DFT results

formula  symmetry  system  theory  remark  result  lab value
Ta2GaAlO8  Cm, No. 8  -  hybrid DFT (HSE06)  -  ρ 6.711 g/cm^3; average nearest-neighbor distance ⟨dNN⟩ 1.876 Å; a 12.32 Å; lattice parameter b 3.795 Å; lattice parameter c 6.519 Å; angle β between the conventional lattice vectors a and c 107.7 °  -
Pb2NaF5  I4/mmm, No. 139  -  rev-vdW-DF2  doubtful  lattice parameter c 13.41 Å  -
TaAgLi2SeS3  P1, No. 1  -  TM  doubtful: it includes the strain energy of another functional's geometry  energy difference ΔE with respect to the Cm arrangement having 100% dissimilar-atom pairs 209.5 meV/atom  -
Ag2AuPt  R-3m, No. 166  -  PET-MAD-S 1.6 (machine-learned potential)  -  C44 20.72 GPa; VRH Poisson's ratio 0.376; speed of sound (longitudinal, polycrystalline) 3.484 km/s; transverse wave speed cT in a polycrystalline solid 1.554 km/s; elastic Debye temperature θD 203.8 K  -
CoFeTi2Sb2  R3m, No. 160  -  DFT-PBEsol  -  magnetic moment per atom 0.1 μ_B/atom  -
perovskite rubidium calcium hydride  -  biaxially strained by +1.6% in the (001) plane  HSE03  -  calculated electronic band gap 4.2 eV  -
C6H11NO5  P1  +0.5% uniaxial strain along [010]  rVV10  -  mean atomic volume 8 Å³ per atom  unstrained C6H11NO5 (P1): volume = 8.15 Å³/atom (150 K, diffraction)
Lu2C  R-3m, No. 166  constrained to the Y2C lattice  vdW-DF-cx+U  -  electronic density of states near the Fermi level (within about 0.2 eV) 0.749 states/eV per atom; average electron speed at the Fermi level 2.289 10⁵ m/s  -
GeV2C2Sn  I-4m2, No. 119  -  DFT (LDA)  doubtful: it includes the strain energy of another functional's geometry  E_form 0.8 eV/atom  -
Ni2Pt2CoFe3  Pmmm, No. 47  -  DFT-PBEsol  -  distance from Fe to its farthest first-shell neighbor 2.590 Å  -
PdPt7  Fm-3m, No. 225  at 12 gigapascals  GW (G0W0@PBEsol)  -  calculated electronic band gap 0.0 eV  -
Cu4SmLaMg2  P-6m2, No. 187  -0.5% axial strain in the [0001] direction  optB88-vdW+U  -  calculated electronic band gap 0.0 eV  -
CoLaC2  P4/nmm, No. 129  -  revTPSS  doubtful: it includes the strain energy of another functional's geometry  E_form -0.2 eV/atom  -
C16H16N2S4  P-1, No. 2  -  HSE06+D3  doubtful  harmonic average of the effective mass of holes over crystal directions 6.543 m_0  -
orthorhombic PdSn  -  -  PET-OMat-S (machine-learned potential)  -  mean atomic volume 20 Å³ per atom  volume = 18.74 Å³/atom (diffraction)
ZnCaAs  C2/m, No. 12  -  HISS  -  mean atomic volume 23 Å³ per atom  -
Sn2MgSrSe4  Cmmm, No. 65  biaxially strained by +1.5% in the (100) plane  r2SCAN-L  -  mean atomic volume 27 Å³ per atom  -
CrMgRbCsH6  P3m1, No. 156  magnetic moments reversed on every other (10-10) plane  r2SCAN+rVV10  -  mean atomic volume 16 Å³ per atom  -
cubic titanium trialuminide  -  biaxially strained by +1.5% in the (001) plane  DFT-PBEsol  -  electronic density of states near the Fermi level (within about 0.2 eV) 0.606 states/eV per atom; average electron speed at the Fermi level 5.108 10⁵ m/s; strain energy 4.352 meV/atom; direction-averaged in-plane stress σip (positive for tension) 3.131 GPa  -
PbNi2Dy  Fm-3m, No. 225  -  DFT (r2SCAN)  -  mean atomic volume 17 Å³ per atom  -
Co2Rh2Ru3  R-3m, No. 166  -  DFT (r2SCAN)  -  magnetic moment per atom 0.7 μ_B/atom  -
AlInBaF6  P312, No. 149  -  DFT (r2SCAN)  doubtful  harmonic average of the effective mass of holes over crystal directions 2.231 m_0  -
ZnLiSeH  R-3m, No. 166  -  DFT (r2SCAN)  -  electron effective mass m* 0.51 m_0  -
In2Cd4AsPN8  Pm, No. 6  constrained to the Zn4In2AsPN8 lattice  DFT-PBEsol  -  calculated electronic band gap 0.8 eV  -
Au2Pt9Cr  P4/mmm, No. 123  constrained to the CrPt9Cu2 lattice  DFT-PBEsol  doubtful  magnetic moment per atom 0.2 μ_B/atom  -
In2Al4As3Bi3  P3m1, No. 156  -  DFT-PBEsol  -  lowest zone-center optical phonon frequency (negative if imaginary) 19.06 cm^-1  -
La5BaS8  I-4, No. 82  -  r2SCAN+SOC  -  mean atomic volume 25 Å³ per atom  -
Mg2Hg3SeTe4  Immm  -  DFT-PBEsol  -  mean atomic volume 26 Å³ per atom  -
Hf2Te3SCl4  Cm, No. 8  -  HSE06+D3  -  a 6.489 Å; lattice parameter b 12.42 Å; lattice parameter c 7.377 Å; ρ 5.500 g/cm^3; average nearest-neighbor distance ⟨dNN⟩ 2.527 Å; angle β between the conventional lattice vectors a and c 111.9 °  -
Hf3MgN  Pm-3m, No. 221  -  DFT-PBEsol  -  E_form -0.8 eV/atom  -
InF3 (indium fluoride)  R-3c, No. 167  biaxially strained by -1.5% in the (0001) plane  PBE0@PBE  -  calculated electronic band gap 7.1 eV  unstrained InF3 (R-3c): band gap = 8.2 eV
C6Al2Cl10N2S4  P-1  -  HSE06+D3  -  mean atomic volume 23 Å³ per atom  volume = 22.63 Å³/atom (293 K, diffraction)